- HgBr2, sheet: PBEsol mean distance to the nearest neighbour 2.643 Å, height between the outermost atoms 3.313 Å, lattice constant a 4.120 Å, mean distance from the Br site to its 2 nearest neighbours 2.643 Å
- Ag2ZnPbS4 in I-42m: r2SCAN (remark: doubtful) density of states within about 0.2 eV of the Fermi level 0.095 states/eV per atom
- Mg1 O3 Zn2 in No. 156: PBEsol electron effective mass 0.22 m_e
- Al1 In1 N1 Sb1 in No. 160, biaxial ε_∥ = -1%, (0001) plane: r2SCAN density of states within about 0.2 eV of the Fermi level 0.234 states/eV per atom
- Co1 Cu1 V1 Y1 in No. 38: SevenNet-0 (machine-learned potential) volume 17 Å³/atom
- Be1 Ca2 F6 in No. 71: PBE+D3(BJ) formation energy -3.5 eV/atom
- ordered Cd0.5Zn0.5Se in No. 115: LDA (remark: without LO-TO splitting) highest zone-center phonon 220 cm-1
- Hf1 N3 Zr2 in No. 11: PET-MAD-S 1.6 (machine-learned potential) transverse speed of sound in a polycrystal 3.749 km/s, elastic Debye temperature 541.0 K
- PZT 50/50 in No. 99: PBEsol lowest optical phonon at the zone centre (negative if imaginary) 40.86 cm⁻¹, mean electronic relative permittivity 6.542, long-wavelength refractive index (mean over directions) 2.558, birefringence (extraordinary less ordinary index) -0.085 [measured: PbZr0.5Ti0.5O3 (alloy, P4mm): refractive index = 2.54 (film, ellipsometry at 633 nm); PbZr0.5Ti0.5O3 (perovskite, P4mm): electronic permittivity = 5.64 (film, spectroscopic ellipsometry)]
- tantalum pentoxide in No. 65, relaxed from Cmmm: r2SCAN calculated smallest direct gap 3.277 eV [measured: Ta2O5 (Amm2): band gap = 4.0 eV (powder, diffuse reflectance)]
- Al1 N2 Y1 in No. 156: PBEsol electron effective mass 0.24 m_e
- Ti2Ta2NbRu5 in P4/mmm: PBE density of states within about 0.2 eV of the Fermi level 0.621 states/eV per atom
- ordered Hf0.75Zr0.25N in No. 139, biaxial ε_∥ = +2.4%, (110) plane: PBEsol density of states within about 0.2 eV of the Fermi level 0.322 states/eV per atom
- ordered WS1.5Te0.5 in No. 26, -1.2% uniaxial deformation along [100]: PBE+D3(BJ) lowest optical phonon at the zone centre (negative if imaginary) 27.63 cm⁻¹, mean electronic relative permittivity 13.00, long-wavelength refractive index (mean over directions) 3.606
- Ga5Al3As2Sb6 in Pm: PBEsol shortest distance from As to its first shell of neighbours 2.480 Å, longest distance from As to its first shell of neighbours 2.536 Å
- B1 In1 N1 P1 in No. 156, pressure: 5 GPa: PET-OMAD-S+D3(BJ) (machine-learned potential) elastic constant C44 31.94 GPa
- In1 Rb1 S2 in No. 122: GW (G₀W₀@PBE) calculated smallest direct gap 3.191 eV
- wurtzite aluminum antimonide: rev-vdW-DF2 bulk modulus 51 GPa [measured: AlSb (zincblende, F-43m): bulk modulus = 59 GPa]
- Be1 Hg3 Mg3 S7 in No. 160, +1.5% (0001) biaxial strain, out-of-plane dimension fixed: LDA calculated band gap 0.5 eV
- rock salt lead telluride in No. 225: r2SCAN+rVV10 formation energy -0.5 eV/atom [measured: formation enthalpy = -16.5 kcal/mol (NaCl type, 298 K)]
- MnFePdNi5 in Immm, +2.4% biaxial strain in the (010) plane, other dimensions held: PBEsol magnetic moment 1.2 μB/atom
- hexagonal gallium phosphide: PW91 calculated band gap 1.4 eV [measured: GaP (P63mc): band gap = 2.19 eV (nanostructure, film, 10 K, photoluminescence excitation)]
- ordered Ta0.5Nb0.5P in No. 7, +3% (001) biaxial strain, out-of-plane dimension fixed: AM05 calculated band gap 0.0 eV
- Mo1 Re1 Se4 in No. 187: PBE+D3(BJ) density of states within about 0.2 eV of the Fermi level 0.564 states/eV per atom